When Al2CuTa [P4/mmm, #123] is calculated with DFT-HSE06, the calculated electronic band gap is 0.0 eV.
When Cu2LuMg [Fm-3m, #225] is calculated with TM, the mean density of states in a window of roughly ±0.2 eV centred on E_F is 0.671 states/eV per atom and the average Fermi velocity is 5.354 10⁵ m/s.
When CaF6Pb [Fm-3m, #225] (at 8 GPa) is calculated with BLYP (remark: without LO-TO splitting), the top zone-centre optical mode is 630 cm^-1.
When CuInSe4Sn [I-4, #82] is calculated with DFT-HSE06, the calculated lowest direct band-gap energy E_dir is 1.458 eV.
We ran PET-OMat-S+D3(BJ) (machine-learned potential) on CdP2 [Pna21] (-1.5% uniaxial strain along [010]) and found that its E(ε) − E(0) is 0.852 meV per atom and its axial stress under uniaxial loading (tensile positive) is -0.788 GPa.
When PtTi3 [P63/mmc, #194] is calculated with HSE12s, the calculated electronic band gap is 0.0 eV. Measurements on PtTi3 (A15, Pm-3n) find a band gap of 0 eV (a metal, no gap).
We ran DFT-PBEsol on Rh2FeAl [P4/mmm] and found that its mean atomic volume is 13 A^3/atom.
When FH4K5 [R-3m, #166] is calculated with SevenNet-0 (machine-learned potential), the lowest optical phonon frequency at Γ (imaginary shown as negative) is 46.83 cm^-1.
We ran DFT (LDA) on Pb3S4Sn [C2/m, #12] (+1.5% biaxial strain parallel to (001)) and found that its calculated electronic band gap is 0.0 eV.
We ran DFT-r2SCAN on AlO4W [Cmmm, #65] (+1% biaxial strain parallel to (001)) and found that its mean atomic volume is 10 A^3/atom. In the lab, unstrained AlO4W (C2/m) shows a volume of 9.78 Å³/atom (diffraction).
We ran DFT-r2SCAN on Al3Ir2Lu [P6/mmm, #191] and found that its mean atomic volume is 17 A^3/atom.
We ran HISS+SOC on In3SSbSe [Cmcm, #63] and found that its mean density of states in a window of roughly ±0.4 eV centred on E_F is 0.255 states/eV per atom.
When AlGa3P2Sb2 [R3m, #160] (uniaxially strained by -2.4% along [11-20]) is calculated with DFT-r2SCAN, the mean transverse strain ε_trans is 0.582 %.
When NbW3 [Immm, #71] is calculated with DFT (LDA), the bulk modulus B_0 is 298 GPa.
We ran DFT-r2SCAN on Co3RuY2 [R-3m, #166] (same cell size and shape as Sc2RuCo3) and found that its magnetic moment per atom is 0.6 μB/atom.
When HKTe [P21/m, #11] is calculated with AFQMC, the cohesive energy is 2.482 eV per atom.